DFT results

According to r2SCAN, PdNi (C2/m, #12) has a near-Fermi-level density of states (DOS, window half-width ≈ 0.4 eV) of 0.991 states/eV per atom, a spin polarization near the Fermi level of -67.22 % and a largest on-site spin moment of 0.987 Bohr magnetons. According to PBEsol, CaZn₂Ge₂ (P4/nmm, #129) has a lattice constant a of 4.224 angstrom, a lattice parameter c of 10.54 angstrom, a crystallographic density D_x of 5.580 g/cc, an average nearest-neighbor distance ⟨d_NN⟩ of 2.625 angstrom and a separation of the closest pair of atoms of 2.404 angstrom. According to r2SCAN, a (311)-oriented face-centered cubic Mg surface (5.4 Å film) (remark: doubtful) has a near-Fermi-level density of states (DOS, window half-width ≈ 0.2 eV) of 0.680 states/eV per atom. At the LDA level, a (100)-oriented CoNi₂Si₆ surface (Immm, #71) (7.5 Å film) (remark: doubtful) shows a near-Fermi-level density of states (DOS, window half-width ≈ 0.2 eV) of 0.238 states/eV per atom. At the PBE level, a (110)-oriented ZrS surface (P4/nmm, #129) (5.1 Å film) shows an average nearest-neighbor distance ⟨d_NN⟩ of 2.587 angstrom, a slab thickness d between the centres of the outermost atoms of 3.156 angstrom and a separation of the closest pair of atoms of 2.587 angstrom. At the r2SCAN level, ordered Ga₀.₅Al₀.₅Sb (P3m1, #156) shows a lattice constant a of 4.339 angstrom and a lattice parameter c of 7.153 angstrom. At the PBE+D3 level, an ultrathin sheet of CdI2-type MgBr₂ (P-3m1, #164) (3 layers) shows a cleavage energy E_cl of 0.3 J m⁻². At the LDA level, an ultrathin sheet of PbV₂O₆ (C2/m, #12) (1 layer) (remark: doubtful) shows an average electron effective mass of 4.83 m_e. According to LDA, InGaAl₄P₆ (P3m1, #156) has a formation energy of -0.5 eV/atom. At the SCAN level, HfTiO4 (I41md) (remark: doubtful: it includes the strain energy of another functional's geometry) shows a formation energy of -3.6 eV/atom. Experimentally, HfTiO4 (orthorhombic alpha-PbO2 type, disordered, Pbcn) has a formation enthalpy of -2034 kJ/mol (powder, 298 K, oxide-melt solution calorimetry with tabulated oxide enthalpies). At the PET-MAD-S 1.6 (machine-learned potential) level, AgPd3 (Pm-3m) shows a Debye characteristic temperature from elastic data of 261.8 K. According to LDA, a (11-20)-oriented TiS surface (P-6m2, #187) (8.1 Å film) has a near-Fermi-level density of states (DOS, window half-width ≈ 0.2 eV) of 0.971 states/eV per atom. At the revPBE level, a (110) film of GaCo (about 12 Å thick, with Hf for the outermost Ga) shows a net magnetic moment μ of 0.0 μB/atom. According to r2SCAN, a substitutional nitrogen atom (N_C) in lonsdaleite (C) (P6₃/mmc, #194) (1 in 48) (remark: doubtful: it includes the strain energy of another functional's geometry) has an energy of substitution of 5.0 eV. At the MACE-MPA-0 (machine-learned potential) level, Cu₅As₂O₁₀ (P-1, #2) shows an atomic volume of 12 A^3/atom. At the r2SCAN+SOC level, a (11-20)-oriented PTaC₂ surface (R3m, #160) (6.1 Å film) (remark: doubtful: it includes the strain energy of another functional's geometry) shows a surface energy γ of 1.3 J m⁻². According to PBE, a (001)-oriented B1 HfN surface (9.1 Å film) has an average nearest-neighbor distance ⟨d_NN⟩ of 2.201 angstrom, a slab thickness d between the centres of the outermost atoms of 6.902 angstrom and a separation of the closest pair of atoms of 2.127 angstrom. At the PET-OMAD-S (machine-learned potential) level, CSi₂ (C2/m, #12) shows an atomic volume of 13 A^3/atom. According to RPBE, a (0001)-oriented hexagonal VSi₂ surface (6.3 Å film) has a work function Φ of 3.9 eV. When VSi2 (P6222) is measured, the work function is 3.2 eV (298 K). At the PBEsol level, lithium incorporated on the zinc sublattice (Li_Zn) (next to 2 S, 1 Se and 1 Te) in Zn₆SeS₂Te₃ (P31m, #157) (1 in 18) shows a lattice constant a of 7.014 angstrom, a lattice parameter c of 6.734 angstrom, a mean dopant–neighbour distance over the 4 closest atoms of 2.555 angstrom and a volume change per atom of -0.346 %. According to PBE, a (11-20)-oriented BaZrO₂ surface (R3m, #160) (7.5 Å film) has a surface energy γ of 0.1 J m⁻². At the PET-OMAD-S+D3(BJ) (machine-learned potential) level, a sheet of InGaSe2 (R3m) (3 layers) shows a cleavage energy E_cl of 0.5 J m⁻². At the r2SCAN+D3(BJ) level, a (001)-oriented RbBiO₂ surface (C2/c, #15) (5.0 Å film) shows an E_vac − E_VBM of 4.5 eV. At the PBE+D3(BJ) level, indium incorporated on the magnesium sublattice (In_Mg) in ordered Mg₀.₅Zn₀.₅Cl₂ (C2/m, #12) (under +1.6% of biaxial strain in the (100) plane ({0001} on the underlying hexagonal axes), 1 in 6) shows a lattice constant a of 11.90 angstrom, a b lattice parameter of 3.647 angstrom, a lattice parameter c of 6.310 angstrom, a mean dopant–neighbour distance over the 6 closest atoms of 2.727 angstrom and a volume change per atom of 0.808 %. According to HSE06, a (11-20)-oriented CaZn₂P₂ surface (P-3m1, #164) (6.0 Å film) has a theoretical E_gap of 1.4 eV. According to PBE, In7N2P5 (Cm) has a lattice constant a of 13.30 angstrom, a b lattice parameter of 4.034 angstrom, a lattice parameter c of 12.01 angstrom and a conventional unit-cell parameter β of 95.00 deg. According to SevenNet-0 (machine-learned potential), HfTi₂GeO₈ (Pm, #6) has a formation energy of -2.8 eV/atom. At the PBE+D3(BJ) level, NbWSSe₃ (Pm, #6) shows a formation energy of -0.8 eV/atom. According to LDA, the (11-20) surface of InGaSb2 (P3m1) (8.9 Å film) has an E_vac − E_VBM of 4.9 eV. According to rVV10, a (11-20)-oriented ordered Cd₀.₅Hg₀.₅Te surface (R3m, #160) (9.2 Å film) has a theoretical E_gap of 0.8 eV. According to RPBE, the (100) surface of ZnSnO3 (C2/m) (6.3 Å film) has a theoretical direct band gap of 0.721 eV. Experimentally, bulk ZnSnO3 (R-3) has a band gap of 3.7 eV (powder, optical absorption). At the PET-OMat-S+D3(BJ) (machine-learned potential) level, an ultrathin sheet of ordered Hf₀.₅Zr₀.₅O₂ (C2/m, #12) (2 layers) shows a cleavage energy E_cl of 0.5 J m⁻².